We ran AFQMC on cohesion (with the RPA's size correction) on N₂SiSr (Cmce) and found that its E_coh (AFQMC) is 5.397 eV atom⁻¹ and its fraction of the cohesive energy due to electron correlation is 40 %. When Ag2I3Br (P21/m) is calculated with DFT-HSE06, the calculated bandgap energy is 1.27 eV. When MoAlGe (molybdenum aluminum germanide) (Fdd2) is calculated with DFT-r2SCAN, the volumetric mass density is 7.25 g/cc, the energy relative to competing phases is 9 meV/atom, the E_coh is 4.62 eV atom⁻¹ and the N(E_F) is 0.58 per eV per atom. We ran DFT-r2SCAN on Nb₃S₃Se (P6₃/m) and found that its bulk elastic modulus is 85 GPa. We ran the RPA on a reaction (on r2SCAN's orbitals) on sulvanite-type Cu₃Te₄V (P4̄3m) and found that its RPA energy released on O₂ uptake is 5.67 eV per molecule. We ran DFT-r2SCAN on CuAlMo2O8 (C2/c) and found that its formation energy is -2.16 eV atom⁻¹. When the (100) surface of Hg2Cd2ZnTe5 (I-4m2) is calculated with r2SCAN+rVV10, the surface formation energy is 0.33 J/m2. When Sr2WO5 (C2/m) is calculated with DFT-HSE06, the formation energy is -2.75 eV atom⁻¹. We ran DFT-HSE06 on Cu₂C₃N₆H₆Br₂ (P2₁/m) and found that its calculated minimum direct band gap is 4.07 eV. When the Y-Cu-Al compound YCuAl (P6̄2m) is calculated with derived from the RPA on the volume (on r2SCAN's orbitals), the theoretical density from the RPA equilibrium volume is 5.27 g/cc. When Magnéli phase O₉V₅ is calculated with DFT-r2SCAN, the formation energy is -2.67 eV atom⁻¹. When O9V5 (P-1) is measured, the formation enthalpy is -3380.4 kJ/mol (298 K). We ran DFT-r2SCAN on MoP₂ (molybdenum phosphide) (Cmc2₁) and found that its total magnetic moment per atom is 0.00 Bohr magnetons per atom. We ran DFT-r2SCAN on the Lu-Ni-Sn compound LuNiSn₂ (C2/m) (no spin) and found that its mean atomic volume is 21.6 A^3/atom. When the (010) face of Ba₃ZnO₄ (barium zinc oxide) (Pnma) is calculated with DFT-r2SCAN, the surface formation energy is 0.52 J/m2. We ran DFT-r2SCAN on Ca3Mn3N5 (P-1) and found that its calculated minimum direct band gap is 0.34 eV. We ran DFT-r2SCAN on the (001) face of Sr₄Ni₃C₅ (strontium nickel carbide) (C2/m) (no spin) and found that its work function is 1.29 eV. We ran DFT-r2SCAN on La2Co2O3Se2 (I4/mmm) and found that its mean atomic volume is 17.0 A^3/atom. In the lab, La2Co2O3Se2 (I4/mmm) shows a volume of 16.95 Å³/atom (diffraction). When the Sc-Mn-Ir compound Sc₂Mn₃Ir (C2/m) is calculated with DFT-r2SCAN, the shear modulus is 67 GPa and the E is 166 GPa. We ran r2SCAN+rVV10 on BaBi₂Mo₄O₁₆ (barium bismuth molybdenum oxide) (C2/c) and found that its shear modulus is 30 GPa and its E is 75 GPa. We ran DFT-r2SCAN on ordered ScTe₀.₅S₀.₅(011̄2) (R3m) and found that its surface formation energy is 0.83 J/m2. We ran DFT-r2SCAN on Li₃Ca₂Ni₃N₃ (lithium calcium nickel nitride) (P2/m) (remark: the magnetic order is undecided) and found that its maximum local magnetic moment is 0.62 Bohr magnetons, its magnetization is 0.00 T, its abs((N_↑ − N_↓)/(N_↑ + N_↓)) at E_F is 0.00 % and its min(E_non-FM) − E_FM is -1 meV per magnetic atom. When PbPdO₂ (lead palladium oxide) (Imma) is calculated with HSE06 with spin-orbit coupling, the minimum direct gap minus fundamental gap from HSE06 with spin-orbit coupling is 0.42 eV and the decrease in the HSE06 bandgap on including SOC is 0.02 eV. When CaAu2Cd5 (Immm) is calculated with DFT-r2SCAN, the bulk elastic modulus is 60 GPa. When the (111) face of Fe-Be compound Fe₂Be (I4/mcm) is calculated with DFT-r2SCAN, the surface formation energy is 2.69 J/m2. When NbFeB (niobium iron boride) (Cmcm) is calculated with the RPA on the volume (on r2SCAN's orbitals), the V_0 (RPA) is 11.61 A^3/atom. In the lab, NbFeB (P-62m) shows a volume of 11.22 Å³/atom (diffraction). When NaZr2Te4 (P2/m) is calculated with DFT-r2SCAN, the mean atomic volume is 31.7 A^3/atom. We ran DFT-r2SCAN on Dy3Ni2Ge3 (Cmcm) and found that its formation energy is -0.89 eV atom⁻¹. When the Ti-V-Pd compound Ti₂VPd (Fm3̄m) (double counting: fixed, bands: r2scan, kelvin: 600) is calculated with r2SCAN+DMFT at 600 K with a fixed double counting, paramagnetic, the paramagnetic DMFT band gap is 0.0 eV, the DMFT persistent local moment is 1.05 Bohr magnetons and the DMFT instantaneous local magnetic moment is 2.111 Bohr magnetons. We ran DFT-r2SCAN on the Mn-Al compound MnAl₃ (P6̄m2) (no spin) and found that its formation energy is -0.03 eV atom⁻¹. Experimentally, MnAl3 (phase not stated) has a formation enthalpy of -15.3 kcal/mol (298 K). When the Ni-Pd compound Ni₇Pd (Fm3̄m) is calculated with DFT-r2SCAN, the volumetric mass density is 9.60 g/cc, the energy relative to competing phases is 41 meV/atom, the E_coh is 4.55 eV atom⁻¹ and the N(E_F) is 1.27 per eV per atom. When GeIn₂S(110) (I4̄2d) is calculated with DFT-r2SCAN, the surface formation energy is 0.50 J/m2. When Li2TeS3 (P21/c) is calculated with r2SCAN+rVV10, the volumetric mass density is 3.28 g/cc, the energy relative to competing phases is -55 meV/atom and the E_coh is 3.29 eV atom⁻¹.